HSEsol predicts that CaSc₂Se₄ (P2/m) has a theoretical band gap of 1.43 eV.
r2SCAN meta-GGA predicts that hexagonal terbium hydroxide (remark: 4f levels left out) has a theoretical band gap of 4.35 eV.
G0W0 with spin-orbit coupling gives MgZn₂O₃ (Cmc2₁) a theoretical band gap of 4.13 eV. When MgZn2O3 (alloy, P63mc) is measured, the band gap is 3.99 eV (film, optical transmission).
HSE06 hybrid DFT predicts that Cs2SnF6 (P-3m1) has a theoretical band gap of 8.05 eV.
r²SCAN+U predicts that V₂SiO₄ (Pnma) has a theoretical band gap of 2.14 eV.
GW (G0W0 from r²SCAN) predicts that SiSeS (P2₁/c) (start: r²SCAN) has a theoretical band gap of 4.46 eV.
HSE06 hybrid DFT predicts that Bi₂GeO₅ (Cmc2₁) has a theoretical band gap of 3.87 eV. Experimentally, Bi2GeO5 (orthorhombic, Cmc21) has an optical gap of 3.35 eV (powder, nanostructure, from absorption edge near 370 nm, nanosheet microflowers, UV-vis diffuse reflectance).
DFT-LDA gives CoNiSi₄ (P4/mmm) a theoretical band gap of 0.00 eV.